DFT results

According to hybrid DFT (HSE06), perovskite BiRhO3 has a calculated direct gap E_g^dir of 1.98 eV, a calculated E_g (with SOC) of 1.66 eV and a calculated direct gap E_g,dir with spin-orbit coupling included of 1.95 eV. As measured, it has a band gap of 1.3 eV (powder, diffuse reflectance).

At the hybrid DFT (HSE06) level, CuTi(PO4)2 in P2_1/m shows a calculated direct gap E_g^dir of 4.10 eV.

At the hybrid DFT (HSE06) level, Sr5Ru4O15 in P-3c1 shows a calculated direct gap E_g^dir of 1.81 eV.

According to hybrid DFT (HSE06), Cs2RbTiF6 in P-1 has a calculated direct gap E_g^dir of 3.30 eV.